{"compound": "BaPbCdO2Br2", "space_group": "Cm", "method": "revM06", "computed bandgap energy [eV]": 5.47}
{"compound": "PtPdAgSb (platinum palladium silver antimonide)", "space_group": "F-43m", "method": "HISS+SOC", "computed bandgap energy [eV]": 0.00}
{"compound": "CS2 (carbon disulfide)", "space_group": "Cmce", "system": "3 GPa", "experiment": "CS2 (Cmce): a = 6.344, b = 5.524, c = 8.997 Å (single crystal, 143 K, single-crystal X-ray diffraction, on the paper's own axes); CS2 (Cmce) at ambient pressure: density 1.554 g/cm³", "method": "HSE06+D3", "lattice parameter along the a axis [Å]": 5.782, "length of lattice vector b [Å]": 5.077, "cell parameter along the c axis [Å]": 8.787, "D_calc [g/cc]": 1.960, "mean NN distance [Å]": 1.539, "shortest bond length from C to its first coordination sphere [Å]": 1.539}
{"compound": "Na3ZnF6 (sodium zinc fluoride)", "space_group": "C2/m", "method": "r²SCAN", "remark": "without LO-TO splitting", "ω_max(Γ) [cm-1]": 477}
{"compound": "SrCa3Ni4C4 (strontium calcium nickel carbide)", "space_group": "I-42m", "method": "revTPSS", "remark": "doubtful: it includes the strain energy of another functional's geometry", "E_f [eV/atom]": 0.08}
{"compound": "zinc-blende cadmium selenide", "space_group": "F-43m", "system": "uniaxial [110] strain of +3%", "method": "DFT-LDA", "E_strain [meV/atom]": 3.528, "tension-positive uniaxial stress [GPa]": 1.366}
{"compound": "CsBiIn2Br6", "space_group": "R3", "method": "HISS", "remark": "without LO-TO splitting", "ω_max(Γ) [cm-1]": 154}
{"compound": "cubic perovskite cesium magnesium chloride", "space_group": "Pm-3m", "method": "BEEF-vdW", "Voigt–Reuss–Hill shear modulus [GPa]": 18.54, "Hill Young's modulus E_H [GPa]": 45.80, "elastic modulus C11 [GPa]": 48.86, "elastic modulus C12 [GPa]": 18.83, "elastic modulus C44 [GPa]": 21.34}
{"compound": "BVO4", "space_group": "I41/amd", "method": "DD-RSH-CAM", "computed bandgap energy [eV]": 2.82}
{"compound": "Pb5Si3", "space_group": "Amm2", "method": "TASK", "average DOS within approximately ±0.2 eV of the Fermi level [states/eV per atom]": 0.387}
{"compound": "NbPt3", "space_group": "P4/mmm", "method": "PET-MAD-S 1.6 (machine-learned potential)", "elastic modulus C44 [GPa]": 90.53, "Poisson's ratio (Voigt–Reuss–Hill average)": 0.306, "longitudinal sound velocity v_l (polycrystalline) [km/s]": 4.180, "transverse acoustic velocity v_T in polycrystalline form [km/s]": 2.208, "θ_D^el [K]": 292.4}
{"compound": "K2MgGeTe4", "space_group": "I-42m", "method": "PET-OMAD-S (machine-learned potential)", "K_0 [GPa]": 19}
{"compound": "W-Cu-Al compound WCuAl2", "space_group": "P4/mmm", "method": "EAM (force field)", "remark": "doubtful: it relaxed to a cell whose proportions differ from the given one's by over 8%", "lowest optical phonon frequency at Γ (imaginary shown as negative) [cm-1]": 110.1}
{"compound": "Co-Au compound CoAu5", "space_group": "Cmmm", "method": "EAM (force field)", "remark": "not the ground state; doubtful: it relaxed to a cell whose proportions differ from the given one's by over 8%; without LO-TO splitting", "ω_max(Γ) [cm-1]": 153}
{"compound": "InAl5P6 (indium aluminum phosphide)", "space_group": "P3m1", "method": "r²SCAN", "D_calc [g/cc]": 2.821, "mean NN distance [Å]": 2.387, "lattice parameter along the a axis [Å]": 3.913, "cell parameter along the c axis [Å]": 19.33, "mean radius of the first coordination shell around the phosphorus site [Å]": 2.398}
{"compound": "Cu2InAlTe4 (copper indium aluminum telluride)", "space_group": "I-4", "method": "r²SCAN", "volume [Å3/atom]": 28.8}
{"compound": "Rb2Pt3Te4", "space_group": "Fmmm", "method": "PET-MAD-S 1.6 (machine-learned potential)", "E_f [eV/atom]": -0.68}
{"compound": "SnHfGe2O7", "space_group": "C2", "method": "DFT-LDA", "remark": "doubtful: it includes the strain energy of another functional's geometry", "E_f [eV/atom]": -2.33}
{"compound": "W-Pt-Al compound WPt4Al3", "space_group": "P4/mmm", "method": "HSE12+SOC", "volume [Å3/atom]": 14.4}
{"compound": "Pd2GeSb", "space_group": "Pmc21", "method": "TPSS", "remark": "doubtful: it includes the strain energy of another functional's geometry", "E_f [eV/atom]": -0.38}
{"compound": "Sc2ZnGeN4", "space_group": "I-4", "system": "(110) plane strained biaxially by +2.4%, remaining dimensions unchanged", "method": "r²SCAN", "mean NN distance [Å]": 1.982, "shortest bond length from N to its first coordination sphere [Å]": 1.903, "longest N bond length in the first coordination shell [Å]": 2.142}
{"compound": "LaNiO3", "space_group": "Imma", "system": "+0.75% shear strain between [010] and [001]", "method": "optB88-vdW", "average DOS within approximately ±0.2 eV of the Fermi level [states/eV per atom]": 0.312}
{"compound": "ScTaP (scandium tantalum phosphide)", "space_group": "P4/nmm", "method": "r²SCAN", "volume [Å3/atom]": 17.3}
{"compound": "Cs2InScS4 (cesium indium scandium sulfide)", "space_group": "P-3m1", "method": "PET-MAD-S 1.6 (machine-learned potential)", "lowest optical phonon frequency at Γ (imaginary shown as negative) [cm-1]": 43.50}